{"compound": "Al8SiCN4S2", "space_group": "Amm2", "method": "GGA-PBEsol", "DOS within ~0.4 eV of EF [states/eV per atom]": 0.133}
{"compound": "BiS", "space_group": "P-3m1", "system": "strained +2.4% in shear between [1-100] and [0001]", "method": "rev-vdW-DF2", "strain energy per atom [meV atom⁻¹]": 1.173, "τ [GPa]": 0.583}
{"compound": "TaPd6Ni2", "space_group": "C2/m", "method": "GGA-PBEsol", "DOS within ~0.2 eV of EF [states/eV per atom]": 0.918}
{"compound": "LuZrN2", "space_group": "P4/mmm", "method": "AM05", "bulk modulus B0 [GPa]": 227}
{"compound": "chalcopyrite AgGaSe2", "space_group": "I-42d", "system": "+2.25% shear strain between [110] and [001]", "method": "HSE", "theoretical band gap [eV]": 1.41, "observed": "unstrained AgGaSe2 (I-42d): band gap = 1.83 eV"}
{"compound": "U4ReOsAl6", "space_group": "P-3m1", "system": "+4.5% uniaxial deformation along [0001]", "method": "MS-B86bl", "DOS within ~0.4 eV of EF [states/eV per atom]": 1.447, "near-EF spin polarization [%]": 47.75, "largest local spin magnetic moment μ_spin [μ_B]": 2.079}
{"compound": "SrPbMo2O8", "space_group": "I-4", "system": "-1.6% uniaxial strain along [001]", "method": "RS-DDH", "theoretical band gap [eV]": 4.92}
{"compound": "Fe7Pd9", "space_group": "I4/mmm", "method": "PBEsol+DMFT", "remark": "not the ground state", "long-time d-shell moment in the paramagnet (maximum over sites) [μ_B]": 2.839, "largest instantaneous d-shell magnetic moment [μ_B]": 2.972}